Computed values

| crystal | symmetry | system | expt. | functional | remark | result |
|---|---|---|---|---|---|---|
| Ba2TiSnO6 | P4/mmm | -1% biaxial strain in the (110) plane | - | PBE | - | calculated minimum vertical band gap 2.010 eV |
| AuIn2Sb3 | Imm2 | - | - | r2SCAN | - | V/N 33.0 Å³/atom |
| Zr4Hf2CB5 | P3m1 | uniaxially strained by -3% along [0001] | - | rSCAN | - | density of states N(E) averaged over approximately E_F ± 0.4 eV 0.473 states/eV per atom |
| YSc2N3 | P-3m1 | - | - | PET-OMAD-S (machine-learned potential) | without LO-TO splitting | highest-frequency Γ mode without LO–TO splitting 633 1/cm |
| Ti2NbN3 | P-3m1 | +1.5% uniaxial strain along [0001] | - | PBE | - | lattice parameter a 3.019 angstrom; c lattice constant 7.636 angstrom; D_calc 6.354 g/cm³; avg. NN distance r_NN 2.140 angstrom; shortest Ti–X distance (X in the first shell) 2.122 angstrom; first-shell Ti bond distance (max.) 2.139 angstrom |
| NbFeBa2O6 | Fm-3m | - | - | PBEsol | - | modulus of rigidity (Hill average) 58.98 GPa; modulus of elasticity (Hill average) 156.4 GPa; maximum site-projected spin moment 3.897 μB; total-energy difference E − E_P4/mmm -3.99 meV atom⁻¹; ν_VRH 0.326; polycrystalline longitudinal sound velocity 5.889 km s⁻¹ |
| ordered In0.75Al0.25Sb | Cm | +2% equibiaxial strain in (010) | - | r2SCAN | - | ΔE vs. the undeformed cell 7.679 meV atom⁻¹; mean in-plane normal stress in the tension-positive convention 1.786 GPa |
| AuCu3-type Tl3La | - | - | - | r2SCAN | doubtful | density of states N(E) averaged over approximately E_F ± 0.2 eV 0.470 states/eV per atom; average band velocity magnitude at E_F 6.302 10⁵ m/s |
| Nb2Re2Se7Te | Pm | - | - | PBE+D3(BJ) | - | ΔE_f -0.50 eV per atom |
| CoTiGe | P-62m | +1.5% equibiaxial strain in (0001) | - | PBE | - | V/N 13.9 Å³/atom |
| Cd3SeTe2 | Cm | +1% strain along [001], no Poisson relaxation | - | PBEsol | - | avg. NN distance r_NN 2.733 angstrom; shortest Se–X distance (X in the first shell) 2.650 angstrom; first-shell Se bond distance (max.) 2.684 angstrom |
| InGa2N3 | P63mc | +1% uniaxial strain along [11-20] | - | GFN1-xTB (tight binding) | - | V/N 14.3 Å³/atom |
| YGa2 | P6/mmm | - | a = 4.197, c = 4.094 Å (polycrystal, powder X-ray diffraction) | PBEsol | - | D_calc 6.210 g/cm³; avg. NN distance r_NN 2.660 angstrom; lattice parameter a 4.187 angstrom; c lattice constant 4.021 angstrom; Y-site bond length averaged over the 12 nearest neighbours 3.144 angstrom |
| wurtzite SiC | - | -2% equibiaxial strain in (0001) | unstrained SiC (P63mc): electronic permittivity = 6.84 (along c, long-wavelength limit of Cauchy fit to measured indices) | PBEsol | - | lowest zone-centre optic mode frequency (negative when imaginary) 251.8 1/cm; direction-averaged optical dielectric constant 7.103 |
| Bi3Eu | P4/mmm | +1.5% equibiaxial strain in (001) | - | PBEsol | doubtful: the k-mesh, or the interpolation on it, may be too coarse | lattice parameter a 4.969 angstrom; c lattice constant 4.861 angstrom; avg. NN distance r_NN 3.476 angstrom; shortest Bi–X distance (X in the first shell) 3.476 angstrom; first-shell Bi bond distance (max.) 3.513 angstrom |
| As2Te3 | - | two-dimensional (2D) nanosheet | - | PBE+D3(BJ) | - | calculated energy band gap 0.65 eV |
| Te | Pm-3m | - | Te (P3121): volume = 33.94 Å³/atom (diffraction) | CHGNet 0.3.0 (machine-learned potential) | - | V/N 32.6 Å³/atom |
| ordered Ge0.375Si0.625 | Pm | uniaxially strained by -0.8% along [100] | - | HSEsol | - | calculated minimum vertical band gap 0.717 eV |
| ordered PdSe0.75S1.25 | R3 | - | - | PET-OMat-S (machine-learned potential) | - | elastic tensor component C44 12.22 GPa; ν_VRH 0.433; polycrystalline longitudinal sound velocity 4.083 km s⁻¹; aggregate shear-wave velocity V_S 1.399 km s⁻¹; Debye temperature Θ_D from the average sound velocity 178.4 K |
| Mo6CuPt | Pm-3 | - | - | PW91 | doubtful: it includes the strain energy of another functional's geometry | ΔE_f 0.02 eV per atom |
| Zn2HgCd5Se8 | P3m1 | uniaxially strained by +2% along [0001] | - | HSE06@PBE | - | calculated minimum vertical band gap 0.824 eV |
| BaCaZr2O6 | P4/mmm | - | - | PBE | - | D_calc 5.200 g/cm³; avg. NN distance r_NN 2.244 angstrom; lattice parameter a 4.176 angstrom; c lattice constant 8.348 angstrom; Ca-site bond length averaged over the 12 nearest neighbours 2.910 angstrom |
| PbNi2ScSm | P42/mnm | - | - | PBE | - | V/N 19.6 Å³/atom |
| Al3In3N2Sb4 | P3m1 | - | - | LDA | - | density of states N(E) averaged over approximately E_F ± 0.4 eV 0.197 states/eV per atom |